Simulation summary

formula, symmetry, system, method, remark, result, expt.
Mn3B4, Immm, +2% biaxial strain in the (010) plane, DFT (PBEsol), -, lattice parameter a 2.976 Å; lattice parameter b 2.902 Å; length of lattice vector c 12.88 Å; theoretical density 6.212 g/cc; average nearest-neighbor distance ⟨dNN⟩ 1.926 Å; shortest center-to-vertex distance in the B coordination polyhedron 1.727 Å, "Mn3B4 (Immm): a = 2.96, b = 3.032, c = 12.86 Å (diffraction, on the paper's own axes); unstrained Mn3B4 (orthorhombic, Immm): density = 5.98 g/cm³ (theoretical density)"
tetragonal CS2, "P42/mnm, No. 136", -, HSE06+D3, -, lattice parameter a 5.433 Å; length of lattice vector c 6.283 Å; theoretical density 1.363 g/cc; average nearest-neighbor distance ⟨dNN⟩ 1.541 Å; shortest center-to-vertex distance in the C coordination polyhedron 1.541 Å; longest C–neighbour distance in the first coordination sphere 1.541 Å, CS2 (Cmce): density = 1.554 g/cm³
HfTi3C2N2, Pmmm, +0.5% biaxial strain in the (001) plane, r2SCAN meta-GGA, -, lattice parameter a 3.115 Å; lattice parameter b 4.364 Å; length of lattice vector c 6.196 Å; theoretical density 7.377 g/cc; average nearest-neighbor distance ⟨dNN⟩ 2.160 Å; shortest center-to-vertex distance in the C coordination polyhedron 2.158 Å, -
orthorhombic Pd5AuBi4, "Immm, No. 71", under 4 GPa pressure, r2SCAN meta-GGA, -, lattice parameter a 3.835 Å; lattice parameter b 8.703 Å; length of lattice vector c 12.33 Å; theoretical density 12.63 g/cc; average nearest-neighbor distance ⟨dNN⟩ 2.782 Å; shortest center-to-vertex distance in the Pd coordination polyhedron 2.725 Å, -
C5H10N2O6, P21, -, r2SCAN+D3(BJ), doubtful: two programs disagree under rVV10, lattice parameter a 6.503 Å, "a = 6.641, b = 6.916, c = 9.05 Å (80 K, X-ray diffraction, on the paper's own axes)"
monoclinic Ge3Se4, "C2/m, No. 12", under biaxial strain of -0.8% in the (010) plane, r2SCAN meta-GGA, -, lattice parameter a 14.37 Å; lattice parameter b 3.777 Å; length of lattice vector c 6.543 Å; theoretical density 5.568 g/cc; average nearest-neighbor distance ⟨dNN⟩ 2.630 Å; shortest center-to-vertex distance in the Se coordination polyhedron 2.586 Å, -
trigonal Ru5Pt2Si2Ge2, "P3m1, No. 156", -, r2SCAN meta-GGA, -, lattice parameter a 4.071 Å; length of lattice vector c 11.38 Å; theoretical density 11.15 g/cc; average nearest-neighbor distance ⟨dNN⟩ 2.481 Å; shortest center-to-vertex distance in the Pt coordination polyhedron 2.530 Å; longest Pt–neighbour distance in the first coordination sphere 3.245 Å, -
tetragonal NaAlSe2, "I-42d, No. 122", -0.8% uniaxial strain parallel to [110], HSE06 hybrid DFT, -, lattice parameter a 6.558 Å; length of lattice vector c 9.839 Å; theoretical density 3.264 g/cc; average nearest-neighbor distance ⟨dNN⟩ 2.516 Å; shortest center-to-vertex distance in the Na coordination polyhedron 2.895 Å; longest Na–neighbour distance in the first coordination sphere 2.900 Å, -
TiWPt2Al4, Pmm2, -1% biaxial strain in the (001) plane, r2SCAN meta-GGA, -, lattice parameter a 3.825 Å; lattice parameter b 3.976 Å; length of lattice vector c 7.882 Å; theoretical density 10.11 g/cc; average nearest-neighbor distance ⟨dNN⟩ 2.653 Å; shortest center-to-vertex distance in the Pt coordination polyhedron 2.609 Å, -
hexagonal Ni7Ge, "P-6m2, No. 187", -, DFT (PBEsol), -, lattice parameter a 4.939 Å; length of lattice vector c 4.044 Å; theoretical density 9.399 g/cc; average nearest-neighbor distance ⟨dNN⟩ 2.449 Å; shortest center-to-vertex distance in the Ge coordination polyhedron 2.469 Å; longest Ge–neighbour distance in the first coordination sphere 2.486 Å, -
rhombohedral FeCo5Pd, "R3m, No. 160", -1.6% uniaxial strain parallel to [11-20], DFT (PBEsol), -, lattice parameter a 2.532 Å; length of lattice vector c 42.84 Å; theoretical density 9.682 g/cc; average nearest-neighbor distance ⟨dNN⟩ 2.442 Å; shortest center-to-vertex distance in the Co coordination polyhedron 2.420 Å; longest Co–neighbour distance in the first coordination sphere 2.639 Å, -
rhombohedral MnS2, "R-3m, No. 166", -, rev-vdW-DF2, -, lattice parameter a 3.301 Å; length of lattice vector c 33.04 Å; theoretical density 3.803 g/cc; average nearest-neighbor distance ⟨dNN⟩ 2.321 Å, MnS2 (Pa-3): density = 3.46 g/cm³
orthorhombic Fe2BiSbO8, "Immm, No. 71", -, HSE06 hybrid DFT, -, lattice parameter a 6.294 Å; lattice parameter b 6.502 Å; length of lattice vector c 6.727 Å; theoretical density 6.881 g/cc; average nearest-neighbor distance ⟨dNN⟩ 1.997 Å; shortest center-to-vertex distance in the Sb coordination polyhedron 1.978 Å, -
trigonal In5Ga3Te4Se4, "P3m1, No. 156", under 6 GPa pressure, HSE06+D3, -, lattice parameter a 3.906 Å; length of lattice vector c 32.05 Å; theoretical density 6.311 g/cc; average nearest-neighbor distance ⟨dNN⟩ 2.588 Å; shortest center-to-vertex distance in the In coordination polyhedron 2.549 Å; longest In–neighbour distance in the first coordination sphere 2.737 Å, -
triclinic C22H18Cl2N2Pd, "P-1, No. 2", under 2 GPa pressure, r2SCAN+D3(BJ), -, lattice parameter a 6.279 Å; lattice parameter b 6.630 Å; length of lattice vector c 10.38 Å; theoretical density 1.993 g/cc; average nearest-neighbor distance ⟨dNN⟩ 1.195 Å; shortest center-to-vertex distance in the Pd coordination polyhedron 2.011 Å, "C22H18Cl2N2Pd (P-1): a = 6.586, b = 7.314, c = 10.724 Å (single crystal, 200 K, single-crystal X-ray diffraction, on the paper's own axes)"
orthorhombic LaVRhSn4, "Pnma, No. 62", -, DFT (PBE), -, lattice parameter a 19.28 Å; lattice parameter b 4.681 Å; length of lattice vector c 7.143 Å, -
thortveitite-type In2Ge2O7, C2/m, -3.6% biaxial strain in the (100) plane, HSE06 hybrid DFT, -, lattice parameter a 6.873 Å; lattice parameter b 8.528 Å; length of lattice vector c 4.772 Å; theoretical density 5.890 g/cc; perpendicular strain ε⊥ along the (100) normal 3.459 %, "In2Ge2O7 (C2/m): a = 6.647, b = 8.773, c = 4.918 Å (300 K, X-ray diffraction, on the paper's own axes)"
trigonal Gd2Pd6In, "P-3m1, No. 164", +1.5% uniaxial strain parallel to [0001], DFT (PBEsol), -, lattice parameter a 5.634 Å; length of lattice vector c 6.093 Å; theoretical density 10.59 g/cc; average nearest-neighbor distance ⟨dNN⟩ 2.679 Å; shortest center-to-vertex distance in the Gd coordination polyhedron 2.929 Å; longest Gd–neighbour distance in the first coordination sphere 3.515 Å, -
Ta8Zn, I4/mmm, -, r2SCAN meta-GGA, -, lattice parameter a 9.647 Å; length of lattice vector c 3.428 Å; theoretical density 15.75 g/cc; average nearest-neighbor distance ⟨dNN⟩ 2.835 Å, -
orthorhombic Ti2BiSb3, "Fmm2, No. 42", -, r2SCAN meta-GGA, -, lattice parameter a 5.837 Å; lattice parameter b 9.643 Å; length of lattice vector c 9.526 Å; theoretical density 8.300 g/cc; average nearest-neighbor distance ⟨dNN⟩ 2.929 Å; shortest center-to-vertex distance in the Bi coordination polyhedron 2.941 Å, -
Cd2Hg3Te5, R3m, -, r2SCAN meta-GGA, -, lattice parameter a 4.650 Å; length of lattice vector c 56.80 Å; theoretical density 6.859 g/cc; average nearest-neighbor distance ⟨dNN⟩ 2.843 Å, -
tetragonal Ga5P2AsSb2, "I-4m2, No. 119", under biaxial strain of -2% in the (001) plane, r2SCAN meta-GGA, -, lattice parameter a 3.997 Å; length of lattice vector c 29.31 Å; theoretical density 5.171 g/cc; average nearest-neighbor distance ⟨dNN⟩ 2.456 Å; shortest center-to-vertex distance in the Sb coordination polyhedron 2.577 Å; longest Sb–neighbour distance in the first coordination sphere 2.586 Å, -
trigonal Pb6SSe4Te, "P3m1, No. 156", under biaxial strain of -2.4% in the (0001) plane, HSE06 hybrid DFT, -, lattice parameter a 4.273 Å; length of lattice vector c 21.97 Å; theoretical density 8.217 g/cc; average nearest-neighbor distance ⟨dNN⟩ 3.053 Å; shortest center-to-vertex distance in the S coordination polyhedron 2.989 Å; longest S–neighbour distance in the first coordination sphere 2.991 Å, -
L12 TiPd3, -, under biaxial strain of +2.4% in the (111) plane, r2SCAN meta-GGA, -, lattice parameter a 3.935 Å; theoretical density 10.01 g/cc; average nearest-neighbor distance ⟨dNN⟩ 2.746 Å; shortest center-to-vertex distance in the Pd coordination polyhedron 2.746 Å; longest Pd–neighbour distance in the first coordination sphere 2.819 Å; perpendicular strain ε⊥ along the (111) normal -1.590 %, unstrained TiPd3 (Pm-3m): a = 3.82 Å (diffraction)